Al4 Fe3 Mn2 [No. 164], at 12 GPa; DFT (LDA); volume 10.7 Å³ per atom
Co7Ag [Fmm2], +2% biaxial strain in the (001) plane; EAM (force field); volume 12.2 Å³ per atom
Hf1 Ni4 S4 [No. 121]; HSE12; volume 16.4 Å³ per atom
Al1 Pt1 [No. 194]; OFR2; volume 16.5 Å³ per atom
Fe1 Pt3 [No. 139]; DFT (PBEsol); volume 14.3 Å³ per atom [lab value: Fe1 Pt3 (Pm-3m): volume 14.42 Å³/atom (diffraction)]
MoPt2-type VNi2; hybrid DFT (HSE06); volume 11.0 Å³ per atom [lab value: volume 11.57 Å³/atom (diffraction)]
Na1 Sc1 Te2 [No. 194]; DFT (PBEsol); volume 28.5 Å³ per atom
B1 Hf1 Zr1 [No. 10], +1.6% biaxial strain in the (001) plane; DFT (r2SCAN); volume 17.0 Å³ per atom